Computed values

Vanadium substituting for Cd in stannite CdCu2SiTe4 (I-42m, #121) (1 in every 4 substituted) was studied in HSE (remark: doubtful: it includes the strain energy of another functional's geometry), where its substitution energy equals 0.43 eV.

CsRb3Sr4Sb4 (I4mm) was studied in r²SCAN, where its bulk modulus K equals 16 GPa.

Within BEEF-vdW, a neutral S-site vacancy (next to 1 Mn) in MnS6Te2 (C2/m, #12) (27-atom host supercell) is found to have a total spin magnetic moment of the cell of 8.999 Bohr magnetons and a maximum spin magnetic moment on a single atom of 3.488 Bohr magnetons.

Pd substituting for Ag (site 3 of 4) in Ag2Co3 (P3m1, #156) (25% Pd doping) was studied in r²SCAN, where its near-Fermi-level density of states (DOS, window half-width ≈ 0.4 eV) equals 0.760 states/eV per atom, its near-EF spin polarization equals -63.90 %, its total spin magnetic moment of the cell equals 11.57 Bohr magnetons and its maximum spin magnetic moment on a single atom equals 2.145 Bohr magnetons.

Experiment gives AgGaS2 (Pna21) a band gap of 2.7 eV (nanostructure, 295 K, optical absorption). orthorhombic AgGaS2 was studied in DFT-LDA, where its computed largest energy gap near the Fermi level equals 0.902 eV and its computed E_gap (HOMO-LUMO) equals 0.902 eV.

Within r²SCAN, a neutral Si-site vacancy (next to 3 C) in C3GeSi4 (Pmc21, #26) (32-atom host supercell) is found to have an average nearest-neighbor outward relaxation at the defect site of 0.032 angstrom and a largest atomic shift in the host crystal of 1.943 angstrom.

The (11-20) surface of CaYRh4Sn2 (P-6m2) (8.9 Å film) was studied in r²SCAN, where its near-Fermi-level density of states (DOS, window half-width ≈ 0.2 eV) equals 0.607 states/eV per atom.

A neutral Se vacancy in Sn4SeTe3 (Cmmm) (32-atom cell, from the pure elements) was studied in r²SCAN+SOC, where its defect formation energy equals 2.43 eV.

Within r²SCAN, a neutral Pt-site vacancy in Al2NiPt (I-4m2, #119) (36-atom host supercell) is found to have an average nearest-neighbor outward relaxation at the defect site of -0.083 angstrom and a largest atomic shift in the host crystal of 0.246 angstrom.

B substituting for O in La2Y2Ge2O (I4/mmm) (1 in 5) was studied in r²SCAN, where its substitution energy equals 6.27 eV.

A (10-10) slab of Cu2LaMg (around 8 angstroms thick, outermost copper swapped out for gold) was studied in GGA-PBEsol, where its average nearest-neighbor distance ⟨dNN⟩ equals 2.754 angstrom, its z_max − z_min of the atomic positions equals 6.466 angstrom and its nearest-neighbour separation between a substitutional atom and the host film equals 2.664 angstrom.

Within mBEEF, Cd5PbSe2Sn4Te8 (Amm2, #38) (remark: doubtful: it includes the strain energy of another functional's geometry) is found to have a heat of formation of -0.30 eV/atom.

Hf4N5Nb (I4/m, #87) was studied in HSE, where its computed band gap equals 0.00 eV.

A neutral O interstitial in Fe4CoAl5 (P4/mmm) (40-atom cell) was studied in r²SCAN (remark: doubtful), where its largest atomic shift in the host crystal equals 0.449 angstrom.

Within r²SCAN+SOC, the (100) facet of Cu5Sn (Cmmm, #65) (slab thickness = 7.6 Å) is found to have a near-Fermi-level density of states (DOS, window half-width ≈ 0.2 eV) of 0.311 states/eV per atom.

Within HSE, a neutral Sb-site vacancy (site 2 of 4) in ordered InAs0.2Sb0.8 (Cm, #8) (30-atom host supercell) is found to have a computed largest energy gap near the Fermi level of 0.333 eV and a computed E_gap (HOMO-LUMO) of 0.000 eV.